Simulation summary

We ran HSE06 on TaInO3 (C2/m) (remark: doubtful: it includes the strain energy of another functional's geometry) and found that its formation energy is -2.27 eV/atom.
When beta-MoMgO4 (C2/m) is calculated with LDA (remark: doubtful: it includes the strain energy of another functional's geometry), the formation energy is -2.62 eV/atom. As measured, MoMgO4 (C2/m) has a formation enthalpy of -329.9 kcal/mol (298 K).
We ran r²SCAN+D3(BJ)-ATM on TaBiO4 (P-1) and found that its formation energy is -2.44 eV/atom.
We ran r²SCAN+rVV10 on Ni2TiSi3 (I4/mmm) (remark: doubtful: it includes the strain energy of another functional's geometry) and found that its formation energy is -0.55 eV/atom.
When Cd2Zn2Pt4La3 (Imm2) is calculated with PET-OMAD-S (machine-learned potential), the formation energy is -0.80 eV/atom.
We ran r²SCAN+rVV10 on MgMnBi2S4Br2 (C2/m) (remark: not the ground state; doubtful: it includes the strain energy of another functional's geometry) and found that its formation energy is -1.09 eV/atom.
We ran HSE06+D3(BJ) on VHgO3 (P-1) and found that its formation energy is -1.74 eV/atom.
We ran PBEsol on Ca2Sr3Ba4 (C2/m) and found that its formation energy is 0.02 eV/atom.
When CdSnCl6 (R-3) is calculated with r2SCAN, the formation energy is -1.16 eV/atom.
We ran r²SCAN+D4 on Rb2CdCl2Br2 (I4/mmm) and found that its formation energy is -1.86 eV/atom.
When Pb2Cs4Cl4IBr3 (Amm2) is calculated with PBEsol, the formation energy is -1.62 eV/atom.
When In2S5 (C2/m) is calculated with r²SCAN+D4 (remark: doubtful: it includes the strain energy of another functional's geometry), the formation energy is -0.39 eV/atom.
When Nb2BaNaO6 (P4/mmm) is calculated with MS-B86bl (remark: doubtful: it includes the strain energy of another functional's geometry), the formation energy is -2.60 eV/atom.
We ran PBEsol on AlRhHf (Pnma) and found that its formation energy is -0.84 eV/atom.
When an isolated sheet of TiSTe (R-3m) (1L) is calculated with HSE06+D3(BJ) (remark: doubtful: it includes the strain energy of another functional's geometry), the formation energy is -1.04 eV/atom.
When InCdLiSe3 (Cm) is calculated with HSE06, the formation energy is -0.92 eV/atom.
We ran rVV10 on Bi2BaF12 (P-1) and found that its formation energy is -2.39 eV/atom.
When Cu2Y2O5 (C2/m) is calculated with r²SCAN+D3(BJ), the formation energy is -2.44 eV/atom. When Cu2Y2O5 (Pna21) is measured, the formation enthalpy is -2210 kJ/mol, or -2.545 eV/atom (powder, 298.15 K).
We ran PET-OMat-S (machine-learned potential) on Sr2CuGe2 (C2/m) and found that its formation energy is -0.49 eV/atom.
We ran PET-OMat-S (machine-learned potential) on InZnScMg (F-43m) and found that its formation energy is -0.25 eV/atom.
We ran LDA on HfTa2C2 (Immm) (remark: doubtful: it includes the strain energy of another functional's geometry) and found that its formation energy is -0.73 eV/atom.
We ran r2SCAN on Al2SiS (I-42d) and found that its formation energy is -0.45 eV/atom.
We ran SevenNet-0 (machine-learned potential) on Co3Sc6As2P (C2) and found that its formation energy is -0.87 eV/atom.
When UNCl (P4/nmm) is calculated with PBEsol, the formation energy is -1.61 eV/atom.
When Sc4PAsBiSb (Imma) is calculated with LDA (remark: doubtful: it includes the strain energy of another functional's geometry), the formation energy is -1.16 eV/atom.
When Sr2SbSnP (P2_1/m) is calculated with r²SCAN+SOC (remark: doubtful: it includes the strain energy of another functional's geometry), the formation energy is -0.94 eV/atom.
When an isolated sheet of Sb2OSSe (C2/m) (1L) is calculated with rVV10, the formation energy is -0.56 eV/atom.
We ran PBEsol on Al4Pt4NiCoTi2 (Cm) and found that its formation energy is -0.76 eV/atom.
We ran r2SCAN on AlMoVNb (Ama2) and found that its formation energy is -0.20 eV/atom.
When Sn2CuAu8 (C2/m) is calculated with r²SCAN+SOC (remark: doubtful: it includes the strain energy of another functional's geometry), the formation energy is -0.02 eV/atom.
We ran HSE06 on AlCsSe2 (Ama2) and found that its formation energy is -1.33 eV/atom.
We ran SCAN+rVV10 on Mo8W3Nb (Cmmm) (remark: doubtful: it includes the strain energy of another functional's geometry) and found that its formation energy is -0.03 eV/atom.